With HSE, we obtain for Y<sub>3</sub>Sc<sub>3</sub>Al<sub>2</sub>N<sub>8</sub> (R3m) a unit cell dimension a of 3.220 Å, a length of lattice vector c of 62.61 Å, a mass per unit volume of 5.031 g/cm3, a nearest-neighbor distance averaged over all atoms of 2.250 Å, a smallest first-neighbour distance of nitrogen of 2.167 Å and a longest N bond length in the first coordination shell of 2.361 Å.
With GGA-PBEsol, we obtain for B11 TiAg (P4/nmm) (-1.6% uniaxial strain along [110]) a strain-induced change in total energy of 0.932 meV per atom and a σ<sub>uniaxial</sub> (tensile > 0) of -1.127 GPa.
With GGA-PBEsol, we obtain for Nb<sub>6</sub>Au<sub>7</sub> (R-3m) an average DOS within approximately ±0.4 eV of the Fermi level of 1.017 states/eV per atom.
With PET-MAD-S 1.6 (machine-learned potential), we obtain for ZrNbSi<sub>2</sub>Bi<sub>2</sub> (P4mm) (uniaxial strain ε = +2.4% along [001]) a strain-induced change in total energy of 2.263 meV per atom and a σ<sub>uniaxial</sub> (tensile > 0) of 1.342 GPa.
Calculations on MnGaAl<sub>3</sub> (Imma) (ferromagnetic) with LDA yield a total magnetic moment per atom of 0.05 μ_B/atom.
With r²SCAN, we obtain for V<sub>3</sub>W<sub>2</sub>C<sub>2</sub>N<sub>3</sub> (R3m) a mean atomic volume of 9.4 Å^3/atom.
In experiments on C4H11NO2 (P21/c) at ambient pressure, the volume is 7.95 Å³/atom (200 K, diffraction). Calculations on C<sub>4</sub>H<sub>11</sub>NO<sub>2</sub> (P2<sub>1</sub>/c) (at a pressure of 4.5 GPa) with CHGNet 0.3.0+D3(BJ) (machine-learned potential) yield a mean atomic volume of 5.9 Å^3/atom.
Calculations on CoPt5 (C2/m) with r²SCAN yield an average DOS within approximately ±0.2 eV of the Fermi level of 0.988 states/eV per atom, a degree of spin polarisation around E<sub>F</sub> of -25.37 % and a max. atomic spin moment m<sub>s</sub> of 2.277 Bohr magnetons.
In experiments on unstrained Sb2SeTe2 (R-3m), the band gap is 0.34 eV (296 K, optical transmission). With r²SCAN+D4, we obtain for tetradymite-type Sb<sub>2</sub>SeTe<sub>2</sub> ((11-20) biaxial strain, ε<sub>∥</sub> = -3%, ε<sub>⊥</sub> = 0) a calculated band gap of 0.00 eV.
Calculations on Cs<sub>2</sub>FeBrF<sub>6</sub> (I4/mmm) (ferromagnetic (001) sheets with alternating magnetization) with N12-SX yield a calculated band gap of 2.48 eV.
Calculations on BaTa<sub>4</sub>O<sub>6</sub> (P4/mmm) with HSE (remark: doubtful: it includes the strain energy of another functional's geometry) yield an E<sub>f</sub> of -2.56 eV atom⁻¹.
With LDA, we obtain for RuCu<sub>3</sub>Al<sub>6</sub> (P3m1) ([1-100], [0001] shear strain component = +3.6%) an average DOS within approximately ±0.2 eV of the Fermi level of 0.206 states/eV per atom.
Calculations on InGa7Te3Se5 (P3m1) (+1.5% biaxial strain in the (0001) plane) with HSE06+D3 yield a mean atomic volume of 28.3 Å^3/atom.
With PET-MAD-S 1.6 (machine-learned potential), we obtain for anti-CdI2-type Ti2O (P-3m1) (+4.5% shear strain between [0001] and [1-100]) a strain-induced change in total energy of 8.669 meV per atom and a shear stress component of 4.829 GPa.
Calculations on VPt<sub>5</sub>Ag<sub>2</sub> (I4/mmm) with PET-OMat-S (machine-learned potential) yield a bulk modulus of 180 GPa.
Calculations on Ti2Si2MoC5 (P3m1) (P3m1 order with 0% unlike pairs) with HSE (remark: doubtful: it includes the strain energy of another functional's geometry) yield a total energy with respect to the P3m1 configuration with 25% unlike-atom pairs of 40.14 meV per atom.
Calculations on Ru<sub>6</sub>Al<sub>5</sub>Ge (Cmmm) with r²SCAN yield a mean atomic volume of 13.3 Å^3/atom.
With r²SCAN, we obtain for double perovskite NaBa<sub>2</sub>O<sub>6</sub>I an average electron effective mass of 0.51 mₑ.
Calculations on Hg<sub>2</sub>PoTe (P4/mmm) (uniaxial strain ε = +3% along [110]) with GGA-PBEsol yield a mean atomic volume of 28.7 Å^3/atom.
With MACE-MPA-0 (machine-learned potential), we obtain for MnAl (P4/mmm) (-1.5% uniaxial strain along [001]) a strain-induced change in total energy of 0.988 meV per atom and a σ<sub>uniaxial</sub> (tensile > 0) of -1.522 GPa.
With LDA, we obtain for C<sub>14</sub>H<sub>14</sub>N<sub>4</sub>O<sub>4</sub> (P-1) (remark: doubtful) an average electron effective mass of 3.92 mₑ.
Calculations on monoclinic Br1 N3 Pb1 (#11) with GW (G₀W₀@r²SCAN) yield an absorption edge at α = 10 μm⁻¹ of 4.426 eV, a 589 nm reflectivity of 16.25 %, a refractive index at 589 nm of 2.350, a k at 589 nm of 0.000, a refractive index at 193 nm of 2.369 and a k at 193 nm of 1.818.
With r²SCAN, we obtain for Ba<sub>2</sub>SrSn<sub>2</sub>O<sub>7</sub> (I4/mmm) (at a pressure of 5 GPa) a calculated band gap of 3.20 eV.
With SevenNet-0 (machine-learned potential), we obtain for Ba<sub>2</sub>FeF<sub>6</sub> (I4/mmm) a bulk modulus of 47 GPa.